Calculations on ZrNiGe half-Heusler with PET-OMat-S (machine-learned potential) yield a polycrystalline longitudinal sound velocity of 5.767 km s⁻¹, a polycrystalline shear wave velocity of 3.252 km s⁻¹ and a Debye temperature from elastic constants of 419.4 K.
Calculations on rock-salt lead monosulfide with DFT (PBE) yield a polycrystalline longitudinal sound velocity of 3.550 km s⁻¹, a polycrystalline shear wave velocity of 2.015 km s⁻¹ and a Debye temperature from elastic constants of 221.9 K. In experiments on PbS (Fm-3m), the longitudinal speed of sound is 3.77 km/s (galena), the transverse speed of sound is 1910 m/s (NaCl type) and the Debye temperature is 227 K (cubic, single crystal).
Calculations on ZnSiN₂ (zinc silicon nitride) [#156] (-2% (0001) biaxial strain) with DFT (PBEsol) yield a polycrystalline longitudinal sound velocity of 8.257 km s⁻¹, a polycrystalline shear wave velocity of 4.451 km s⁻¹ and a Debye temperature from elastic constants of 684.4 K.
With DFT (PBEsol), we obtain for zinc-blende gallium monophosphide a polycrystalline longitudinal sound velocity of 6.115 km s⁻¹, a polycrystalline shear wave velocity of 3.574 km s⁻¹ and a Debye temperature from elastic constants of 434.2 K. Experiment gives it a longitudinal speed of sound of 6.3 km/s, a transverse speed of sound of 3.75 km/s and a Debye temperature of 444 K (from elastic constants).
With PET-OMAD-S (machine-learned potential), we obtain for Ni₃InN [#221] a polycrystalline longitudinal sound velocity of 5.609 km s⁻¹, a polycrystalline shear wave velocity of 2.751 km s⁻¹ and a Debye temperature from elastic constants of 411.6 K.
Calculations on ZnTe (zinc telluride) [#216] with DFT (PBEsol) yield a polycrystalline longitudinal sound velocity of 3.819 km s⁻¹, a polycrystalline shear wave velocity of 2.066 km s⁻¹ and a Debye temperature from elastic constants of 226.2 K. As measured, ZnTe (F-43m) has a longitudinal speed of sound of 3.8 km/s (298 K) and a Debye temperature of 225 K (from low-temperature elastic constants, on a single crystal).
With PET-OMAD-S (machine-learned potential), we obtain for alpha-caesium chloride (4.5 GPa) a polycrystalline longitudinal sound velocity of 3.695 km s⁻¹, a polycrystalline shear wave velocity of 2.038 km s⁻¹ and a Debye temperature from elastic constants of 221.4 K. Experimentally, CsCl (CsCl type, Pm-3m) at ambient pressure has a longitudinal speed of sound of 2.809 km/s (298 K, Hill average from single-crystal constants, ultrasonic pulse), a transverse speed of sound of 1.594 km/s (286 K, Hill average from single-crystal constants, ultrasonic pulse) and a Debye temperature of 161.3 K (286 K, from elastic constants, Hill average from single-crystal constants).
With PET-OMAD-S (machine-learned potential), we obtain for B2 ScAg [Pm-3m] a polycrystalline longitudinal sound velocity of 4.421 km s⁻¹, a polycrystalline shear wave velocity of 2.213 km s⁻¹ and a Debye temperature from elastic constants of 275.4 K.
With DFT (PBEsol), we obtain for ω-titanium a polycrystalline longitudinal sound velocity of 6.496 km s⁻¹, a polycrystalline shear wave velocity of 3.628 km s⁻¹ and a Debye temperature from elastic constants of 473.4 K. Experiment gives Ti (P63/mmc) a Debye temperature of 430 K (approximate value). Experiment gives Ti (hcp, P63/mmc) a longitudinal speed of sound of 6260 m/s. Experiment gives Ti (phase not stated) a transverse speed of sound of 3125 m/s, or 3.125 km/s (polycrystal, 293 K, isotropic, unbounded solid).
Calculations on antifluorite dipotassium telluride with DFT (PBEsol) yield a polycrystalline longitudinal sound velocity of 3.033 km s⁻¹, a polycrystalline shear wave velocity of 1.650 km s⁻¹ and a Debye temperature from elastic constants of 154.9 K.
With DFT (PBEsol), we obtain for wurtzite carborundum (+1% (10-10) biaxial strain) a polycrystalline longitudinal sound velocity of 11.94 km s⁻¹, a polycrystalline shear wave velocity of 7.593 km s⁻¹ and a Debye temperature from elastic constants of 1134 K. In the lab, unstrained SiC (3C, F-43m) shows a Debye temperature of 1200 K (300 K). In the lab, unstrained SiC (phase not stated) shows a longitudinal speed of sound of 12200 m/s (ceramic, ultrasonic pulse-echo) and a transverse speed of sound of 7.27 km/s (approximate).
With EAM (force field), we obtain for W3Ni [Pm-3m] a polycrystalline longitudinal sound velocity of 3.665 km s⁻¹, a polycrystalline shear wave velocity of 1.678 km s⁻¹ and a Debye temperature from elastic constants of 224.1 K.